DFT results

Ir8Co (space group I4/mmm) by PET-OMat-S (machine-learned potential) → cell volume per atom 14.1 Å³/atom
UAuSb2 (space group P4/nmm), +2% biaxial strain in the (001) plane by GGA-PBEsol (remark: doubtful: the result may have an error that comes from the set-up or the analysis) → highest spin moment of any atom 2.159 μ_B
ZrSn2S6 (space group R-3) by r2SCAN+D3(BJ) → CBM effective mass 0.52 m_e
CsNa2Au3Sb2 (space group R-3m) by WC (remark: without LO-TO splitting) → highest optical phonon frequency at Γ 195 cm^-1
YLuCr2O8 (space group I-4m2), spins alternating (001) planes by optB86b-vdW → magnetic moment 0.00 μB/atom
RuNi6Pd2 (space group Immm) by r²SCAN (remark: doubtful) → density of states within about 0.2 eV of the Fermi energy 0.818 states/eV per atom, highest spin moment of any atom 1.795 μ_B
pseudowollastonite-type SrSiO3, -1.5% biaxial strain in the (010) plane, other dimensions held by GGA-PBEsol → CBM effective mass 0.46 m_e
Sc2FeCo3 (space group R-3m) by MACE-MPA-0 (machine-learned potential) → bulk elastic modulus 136 GPa
Pb4Mg2Se5Te (space group P-3m1) by B3LYP → calculated minimum vertical band gap 1.495 eV
CaIn3 (space group Pm-3m), on the lattice of CaPb3 by LDA (remark: doubtful) → density of states within about 0.2 eV of the Fermi energy 0.608 states/eV per atom, average electron speed at the Fermi level 7.695 10⁵ m/s
stannite Cu2HgGeS4 (space group I-42m), -1% biaxial strain in the (100) plane by HSE → cell volume per atom 20.0 Å³/atom; vs observed: unstrained Cu2HgGeS4 (I-42m): volume 19.84 Å³/atom (diffraction)
RhPt5 (space group Cmmm) by HSEsol → cell volume per atom 14.5 Å³/atom